When strontium hafnium titanium oxide (Sr2HfTiO6) [I4/m] is calculated with GGA-PBE (remark: doubtful), the mean electron mass is 0.77 electron masses.
When yttrium scandium nitride (YScN2) [P4/mmm] is calculated with GGA-PBEsol (remark: doubtful), the shear modulus (Hill average) is 139.2 GPa, the Young's modulus (Hill average) is 334.2 GPa, the elastic constant C11 is 370.0 GPa, the elastic constant C12 is 93.11 GPa, the elastic constant C13 is 91.39 GPa and the elastic constant C33 is 380.4 GPa.
When MgAgAs-type TiPtGe (uniaxially strained by +1.6% along [001]) is calculated with GGA-PBEsol, the calculated band gap is 0.8 eV.
When InGa2AsBi2 [Cm] is calculated with PET-OMAD-S (machine-learned potential), the volume is 30 Å³ per atom.
When GaAlAsSb [P3m1] (-1% uniaxial strain along [1-100]) is calculated with SevenNet-0+D3(BJ) (machine-learned potential), the volume is 26 Å³ per atom.
We ran PET-OMat-S (machine-learned potential) on NaAuBr2 [R-3m] and found that its energy of formation is -0.8 eV per atom.
We ran r²SCAN+SOC on ScTaP2Cl2 [P2/m] (at 4 gigapascals) and found that its density of states within about 0.2 eV of the Fermi level is 0.379 states/eV per atom.
We ran PBE0 on ZrSiO4 [F-43m] and found that its calculated band gap is 7.2 eV. Measurements on ZrSiO4 (I41/amd) find a band gap of 7.1 eV (estimate from synchrotron-excited luminescence spectra).
When ordered Sn1.5Ge0.5C [P3m1] ((0001) in-plane biaxial strain of -1.2%) is calculated with revPBE+D3(BJ) (remark: doubtful), the energy relative to the unstrained cell is 2.982 meV/atom.
When indium aluminum arsenide (InAl2As3) [Cm] is calculated with MACE-MPA-0 (machine-learned potential), the energy of formation is -0.4 eV per atom.
When calcite-type AlBO3 [R-3c] is calculated with GGA-PBE, the energy of formation is -2.7 eV per atom.
When Li4AgBr5 [R-3m] is calculated with GGA-PBE, the density is 4.067 g/cm³, the mean distance to the nearest neighbour is 2.782 Å, the lattice constant a is 3.946 Å, the lattice constant c is 48.62 Å and the mean distance from the Br site to its 6 nearest neighbours is 2.797 Å.
When TiCoNi2Al2 [P3m1] (+3% biaxial strain in the (0001) plane, other dimensions held) is calculated with LDA (VWN), the density of states within about 0.2 eV of the Fermi level is 0.847 states/eV per atom.
When InAl7P5As3 [Cm] is calculated with GGA-PBEsol (remark: doubtful: it includes the strain energy of another functional's geometry), the energy of formation is -0.5 eV per atom.
We ran GGA-PBEsol on ordered Zr0.25Ti0.75Si [Pm] ((100) biaxial strain, ε_∥ = +3%, ε_⊥ = 0) and found that its mean distance to the nearest neighbour is 2.547 Å, its shortest distance from Si to its first shell of neighbours is 2.439 Å and its longest distance from Si to its first shell of neighbours is 2.917 Å.
When ordered Ti0.5Zr0.5Se2 [P-3m1] is calculated with DFT-LDA, the density of states within about 0.4 eV of the Fermi level is 0.284 states/eV per atom.